r2SCAN gives Ca3O11S2Te in P1 a mean atomic volume of 14.2 A^3/atom.

r2SCAN gives double perovskite Ca2FeO6Os a saturation magnetization of 0.21 T and a ferromagnetic stabilization energy relative to the lowest competing magnetic order of 11.1 meV per magnetic atom.

r2SCAN gives Rb2BaCr2O8 in R-3m a formation energy per atom of -2.36 eV per atom.

r2SCAN gives O5PdRb2Te in Imma a formation energy per atom of -1.23 eV per atom.

r2SCAN gives NbBeB4 in Cmmm a net magnetization of 0.00 Bohr magnetons per atom.

r2SCAN predicts that LiNdSTe in R-3m has a G-modulus of 20 GPa and an E of 52 GPa.

HSE06 predicts that ClFO3Si2 in Pc has a calculated band gap of 7.42 eV.

r2SCAN gives the La-Co compound La2Co3 in Cmce a net magnetization of 0.00 Bohr magnetons per atom.

HSE06 predicts that rubidium copper gold bromide (Rb2CuAuBr6) in C2/m has a calculated smallest valence-to-conduction band separation at the same k-point of 1.63 eV, a bandgap calculated with spin–orbit coupling (SOC) of 1.61 eV and a volumetric mass density of 4.27 g/cm3.

PBEsol against the same mixture predicts that the La-Zn-Ga compound LaZn2Ga2 in I4/mmm (compare: mixture) has a formation energy with respect to competing phases (PBEsol) of -21 meV per atom.

a study of an altermagnet's splitting in HSE06 (with r2SCAN's k-mesh correction) predicts that nickel platinum oxide (Ni2PtO4) in Cmmm (remark: from a coarse k-mesh) has a mean AM spin splitting at the HSE06 level of 0.094 eV.

PBE gives K2SrCd3 in P63/mmc a net magnetization of 0.00 Bohr magnetons per atom.

r2SCAN predicts that Si2O3(OH)2·2H2O in Pna21 has a high-frequency dielectric constant ε_∞ (r2SCAN) of 1.98.

r2SCAN+rVV10 gives tin oxide (SnO) in Cmce a mean atomic volume of 17.7 A^3/atom. Measurements on SnO (P4/nmm) find a volume of 18.13 Å³/atom (296 K, diffraction).

r2SCAN+U+rVV10 gives ClHMnO in P63mc a mean atomic volume of 13.4 A^3/atom.

r2SCAN gives Au2PRbS4 in I222 a mean atomic volume of 26.5 A^3/atom.